Calculated properties

| Formula | Space group | System | measured | Functional | Remark | Result |
|---|---|---|---|---|---|---|
| Ti$_{3}$Al$_{7}$ (30-1) surface | C2/m | - | - | DFT-r2SCAN | - | E$_{vac}$ − E$_{F}$ 4.30 eV |
| Ba$_{4}$SnS$_{5}$ (0001) surface | R-3m | - | - | band alignment in G0W0 (on r2SCAN's bands) | the crystal distorts in a learned potential | E$_{vac}$ − E$_{VBM}$ (G0W0, lowest-energy surface) 5.91 eV; electron affinity χ of the lowest-energy surface from G_0W_0 3.52 eV |
| cinnabar (HgS) | P3$_{2}$21 | substitutional Au impurity at the Hg site (Au$_{\mathrm{Hg}}$) | - | r2SCAN+rVV10, against HSE06's band edges | - | energy of the defect's acceptor level (E$_{VBM}$ = 0) 0.76 eV; distance of the deepest charge transition level from the closer band edge 0.76 eV; defect emission peak energy 0.86 eV; classical energy barrier to non-radiative capture at the defect 0.32 eV |
| beta-K2SO4-type Ba$_{2}$SiO$_{4}$ | - | - | volume = 15.84 Å³/atom (diffraction) | DFT-r2SCAN | - | mean atomic volume 16.0 Å3/atom |